pyrargyrite silver thioantimonite | DD-r2SCANH with spin-orbit coupling | theoretical band gap: 1.8 eV [measured: band gap 1.91 eV (single crystal, 300 K, optical absorption edge)]
Rb2NiP2 (Cmcm) | DFT-PBE | ΔEf: -0.5 eV/atom
ThUIr2Ge4 (Immm) | DFT-PBE | average volume per atom: 20 A^3/atom
Sr2YWO6 (P2_1/c) | DFT-r2SCAN | net magnetic moment μ: 0.0 Bohr magnetons per atom
epsilon-iron oxyhydroxide | DFT-HSE06 | theoretical direct band gap: 3.27 eV
V5As3 (Pnma), no spin | r2SCAN+rVV10 | density ρ: 7.10 g/cm^3 | crystal binding energy relative to isolated atoms: 4.76 eV/atom | density of states at the Fermi level: 0.597 per eV per atom
Ba2IrO4 (I4/mmm) | r2SCAN+rVV10 | average volume per atom: 15 A^3/atom
potassium hexafluorophosphate (R-3) | DFT-r2SCAN | compression modulus: 22 GPa [measured: KPF6 (phase not stated): bulk modulus 15 GPa]
barium borophosphate (P3_121) | DFT-r2SCAN | density ρ: 4.18 g/cm^3 | energy relative to competing phases: -24 meV atom⁻¹ | crystal binding energy relative to isolated atoms: 6.13 eV/atom
B1 manganese(II) oxide | r2SCAN+U | density ρ: 5.38 g/cm^3 | energy relative to competing phases: -60 meV atom⁻¹ [measured: density 5.37 g/cm³ (cubic, 298 K)]
Li2Ag4O3 (C2/m) | PBEsol, at 300 K with vibrations | PBEsol volume at room temperature including vibrational effects: 13.35 A^3/atom
N3S4Br (P2_1/m) | an optimally tuned hybrid (PBE-based, with a spin-orbit correction) | theoretical smallest vertical gap minus fundamental gap at the optimally tuned hybrid level: 0.05 eV
GdCoIn5 (P4/mmm) | DFT-r2SCAN | average volume per atom: 22 A^3/atom
AgFe3Se5 (C222_1) | DFT-HSE06 | theoretical direct band gap: 1.08 eV
C1b MnRhSb | r2SCAN+rVV10 | average volume per atom: 19 A^3/atom [measured: volume 19.34 Å³/atom (diffraction)]
Al(SO4)F (C2/c) | DFT-HSE06 | net magnetic moment μ: 0.0 Bohr magnetons per atom
URuSi (Pnma) | DFT-r2SCAN | density ρ: 11.83 g/cm^3 | energy relative to competing phases: 28 meV atom⁻¹ | density of states at the Fermi level: 0.39 per eV per atom
Mg2NiPt (I4/mmm) | DFT-r2SCAN | density ρ: 8.59 g/cm^3 | energy relative to competing phases: 34 meV atom⁻¹ | crystal binding energy relative to isolated atoms: 3.97 eV/atom | density of states at the Fermi level: 0.24 per eV per atom
NaLa2SbO6 (R-3) | r2SCANh | theoretical direct band gap: 6.15 eV | theoretical band gap including spin-orbit coupling: 5.73 eV | density ρ: 6.30 g/cm^3 | energy relative to competing phases: 31 meV atom⁻¹
Ca2LaAg2 (P4/mbm) | DFT-r2SCAN | density ρ: 4.91 g/cm^3 | crystal binding energy relative to isolated atoms: 2.99 eV/atom | density of states at the Fermi level: 0.654 per eV per atom
YMnGe (P4/nmm) | DFT-r2SCAN | energy relative to competing phases: -48 meV atom⁻¹ | density of states at the Fermi level: 0.25 per eV per atom
potassium metaarsenate (Pbcm) | DFT-r2SCAN | net magnetic moment μ: 0.0 Bohr magnetons per atom
LiMn2O2(AsO4) (P-1) | r2SCAN+U | ΔEf: -1.9 eV/atom
Li3Mn2Fe3O8 (Pc) | DFT-r2SCAN | density ρ: 3.88 g/cm^3 | energy relative to competing phases: 12 meV atom⁻¹ | crystal binding energy relative to isolated atoms: 4.92 eV/atom